DFT-r2SCAN gives Ru₂CoCu (Pmmm) ((001) plane strained biaxially by +3%) (remark: doubtful) a D(E) averaged from about 0.2 eV below to about 0.2 eV above EF of 1.268 states/eV per atom and an average band velocity magnitude at EF of 3.126 10⁵ m/s.

DFT-PBE gives BiSeCl (Pnma) (at 1.5 GPa) (remark: without LO-TO splitting) a highest optical phonon frequency at Γ of 231 cm-1.

DFT-PBEsol predicts that LiBaP (P-6m2) (in the LiBaAs lattice) has a mean nearest-neighbour (NN) spacing of 2.878 angstrom and an average P-site bond length (3 nearest neighbors) of 2.594 angstrom.

MACE-MPA-0 (machine-learned potential) predicts that L12 TiZn₃ has a shear modulus (VRH average) of 62.51 GPa, an E_Hill of 159.3 GPa, a C11 of 167.4 GPa, a C12 of 92.54 GPa, a C44 of 88.12 GPa and a Poisson's ratio (Hill) of 0.274.

DFT-r2SCAN gives TiTa (R-3m) (remark: doubtful: it includes the strain energy of another functional's geometry) a relative energy E_rel (reference: P-6m2 structure) of -18.27 meV per atom.

DFT-PBE gives MgMnCo₂Ag₂ (P2₁/m) a net spin moment of 0.89 μ_B/atom.

DFT-PBE predicts that Sc₂GeSiO₇ (Cm) (in the In₂GeSiO₇ lattice) has a theoretical bandgap energy of 4.33 eV.

DFT-PBEsol predicts that Fe (Fm-3m) (remark: doubtful) has a C44 of 272.6 GPa, a Poisson's ratio (Hill) of 0.248, a polycrystalline longitudinal sound velocity of 7.877 km/s, a polycrystalline transverse sound velocity of 4.562 km/s and a θD from the mean sound velocity of 699.7 K. As measured, Fe (Im-3m) has a longitudinal speed of sound of 5950 m/s, or 5.95 km/s (293 K) and a transverse speed of sound of 3230 m/s (from measured elastic properties). As measured, Fe (phase not stated) has a Debye temperature of 470 K (mostly from low-temperature calorimetry). As measured, Fe (α, bcc, Im-3m) has a Poisson's ratio of 0.29.

PET-OMat-S+D3(BJ) (machine-learned potential) gives Al₃PAs₂ (P6₃mc) (remark: without LO-TO splitting) a highest optical phonon frequency at Γ of 458 cm-1.

EAM (force field) gives Pd an atomic volume of 14.7 A^3/atom. Measurements on Pd (Fm-3m) find a volume of 14.71 Å³/atom (diffraction).

vdW-DF-cx predicts that MgLu₂Ga (Fm-3m) has an atomic volume of 21.9 A^3/atom.

DFT (LDA) gives MgO an atomic volume of 9.2 A^3/atom. As measured, it has a volume of 9.35 Å³/atom (300 K, diffraction).

DFT-PBE gives cotunnite (PbCl2) (Pnma) (+2.4% biaxial strain in the (010) plane) an electron effective mass of 1.02 mₑ.

vdW-DF-cx predicts that h-BN (remark: doubtful) has a reciprocal of the direction-averaged inverse hole effective mass of 0.909 mₑ.

DFT-PBE predicts that CuCr2S4 (P2/m) has a volumetric mass density of 4.223 g/cm³, a mean nearest-neighbour (NN) spacing of 2.389 angstrom, a lattice constant a of 5.677 angstrom, a lattice parameter b of 3.468 angstrom, a unit cell dimension c of 5.914 angstrom and a conventional unit-cell parameter β of 92.63 degrees.

RPBE gives CoRh (Cmcm) (remark: not the ground state) a net spin moment of 1.35 μ_B/atom.

DFT-PBEsol predicts that In₂ScGaO₆ (P-6m2) has a min. optical phonon freq. at Γ (imag. as negative) of 76.83 cm-1.

GLLB-SC gives TiSi₃O₈ (P3m1) ((10-10) plane strained biaxially by +1.5%) a theoretical bandgap energy of 6.59 eV.

DFT-PBEsol gives Cd6S5Se (Cm) a lattice constant a of 15.34 angstrom, a lattice parameter b of 4.159 angstrom, a unit cell dimension c of 9.887 angstrom, a volumetric mass density of 4.986 g/cm³, a mean nearest-neighbour (NN) spacing of 2.532 angstrom and a conventional unit-cell parameter β of 105.2 degrees.

PET-OMat-S (machine-learned potential) predicts that BeO (P42/mnm) (-1% biaxial strain in the (001) plane) has an atomic volume of 7.2 A^3/atom. In experiments on unstrained BeO (P42/mnm), the volume is 6.97 Å³/atom (diffraction).

PET-MAD-S 1.6 (machine-learned potential) gives AuCuSn₂ (R-3) ((0001) plane strained biaxially by +2%) an energy relative to the unstrained structure of 7.327 meV per atom and a mean biaxial stress (tension positive) of 2.762 GPa.

TASK predicts that K2SnCl6 (P21/c) (+2.4% biaxial strain in the (010) plane) (remark: doubtful) has a reciprocal of the direction-averaged inverse hole effective mass of 3.514 mₑ.

DFT-r2SCAN predicts that CsPbCl₃ (I4/mcm) (remark: doubtful: it includes the strain energy of another functional's geometry) has a relative energy E_rel (reference: Pm-3m structure) of -7.70 meV per atom.

DFT-r2SCAN predicts that a sheet of TaRe2S5Se (remark: doubtful) has a WF of 4.74 eV.

DFT-PBEsol predicts that L12 TiNi3 (Pm-3m) has a Poisson's ratio (Hill) of 0.286, a polycrystalline longitudinal sound velocity of 6.566 km/s, a polycrystalline transverse sound velocity of 3.597 km/s and a θD from the mean sound velocity of 532.8 K.

DFT-PBEsol gives GdYN₂ (P-6m2) (at 15 GPa) a net spin moment of 1.75 μ_B/atom.

DFT-PBE predicts that LaAgV₂O₆ (P4/mmm) has a D(E) averaged from about 0.2 eV below to about 0.2 eV above EF of 0.300 states/eV per atom and a maximum spin magnetic moment on a single atom of 0.893 Bohr magnetons.

r²SCAN+rVV10 gives TaMoPt₂Se₈ (P-6m2) (-1.6% uniaxial strain parallel to [1-100]) an atomic volume of 21.4 A^3/atom.

WC predicts that RbPbBr₃ (Pm-3m) (in the RbCdBr₃ lattice) (remark: doubtful: the gap is so narrow that the bands may be inverted) has an electron effective mass of 0.06 mₑ.

DFT-PBEsol gives CaMg₄Sc (P-6m2) an atomic volume of 25.1 A^3/atom.

MACE-MPA-0 (machine-learned potential) gives Cu₄In₇Sn (P-43m) an atomic volume of 22.1 A^3/atom.

DFT-PBEsol predicts that MgH2 (Fm-3m) has an atomic volume of 8.8 A^3/atom. As measured, MgH2 (P42/mnm) has a volume of 10.27 Å³/atom (diffraction).